ordered FeSi1.25Ge0.75 in #5
functional: TPSSh
volume per atom: 14.9 Å3/atom

Pd2AuTe6 in #162, neutral palladium on the tellurium site (Pd_{Te}), 27-atom supercell, referenced to the pure elements
functional: HSE06
remark: doubtful: it includes the strain energy of another functional's geometry
defect formation enthalpy ΔHf: -0.55 eV

Hf4AlP in P4/mcc, Ti substituting for Hf, 1 in 16
functional: PBEsol
substitutional energy: 0.21 eV

ordered InP0.6Sb0.4(100) slab in #5, 4.8-Å-thick slab
functional: HISS+SOC
remark: doubtful
E_vac − EF: 4.18 eV

RuRhAlSi in #216, neutral ruthenium on the aluminum site (Ru_{Al}), 32-atom supercell, referenced to the pure elements
functional: vdW-DF-cx
remark: doubtful: it includes the strain energy of another functional's geometry
defect formation enthalpy ΔHf: 3.37 eV

Zr3AlN2 in #194, tin substituting for zirconium (Sn_{Zr}) (6-fold site), substituted fraction x = 1/24
functional: r2SCAN+SOC
remark: doubtful: it includes the strain energy of another functional's geometry
substitutional energy: 7.36 eV

Ti2WP2 in #127
functional: HSE06
stiffness matrix element C33: 312.6 GPa
stiffness matrix element C44: 131.4 GPa
ν_VRH: 0.253
isotropic aggregate VP: 6.639 km s⁻¹
shear sound speed (polycrystalline): 3.817 km s⁻¹
θD^el: 525.4 K

ordered In0.8Ga0.2N in #82, silicon substituting for nitrogen (Si_{N}) (next to 4 In), substituted fraction x = 1/15
functional: SCAN+rVV10
remark: doubtful: it includes the strain energy of another functional's geometry
substitutional energy: 3.74 eV

In2Al3P3As2 in Imm2, (100) surface, 8.1 Å film
functional: PBEsol
ionization energy: 5.36 eV

La6In2Au10Ag3Ga9 in C2, middle pair
functional: PBEsol
closest separation of the In atom pair: 4.290 Å

CaIrO3-type magnesium metagermanate(110) slab, 5.4-Å-thick slab
functional: HISS+SOC
theoretical bandgap: 4.89 eV
experimental value: bulk MgGeO3 (Pbca): optical gap = 5.68 eV (polycrystal, 295 K, diffuse reflectance)

Sc5Rh2Au in #69, neutral scandium on the rhodium site (Sc_{Rh}), 32 atoms per supercell
functional: HSE06
DOS within ~0.4 eV of EF: 0.744 states/eV per atom

YAu2Ga2 in #139, lithium substituting for gallium (Li_{Ga}), substituted fraction x = 1/10
functional: r2SCAN+D3(BJ)+SOC
remark: doubtful: it includes the strain energy of another functional's geometry
substitutional energy: -0.23 eV

YAgAl in #157, magnesium substituting for silver (Mg_{Ag}) (next to 6 Al and 3 Y), substituted fraction x = 1/9
functional: LDA
DOS within ~0.4 eV of EF: 0.586 states/eV per atom

Ba2CN2BrI in #8, neutral carbon on the bromine site (C_{Br}), 28 atoms per supercell
functional: HSE06
average nearest-neighbor outward relaxation at the defect site: -0.102 Å
largest displacement of a host atom: 0.134 Å

Mg2SeTe in R-3m, (11-20) surface, 10.0 Å film
functional: HISS
theoretical minimum vertical band gap: 1.492 eV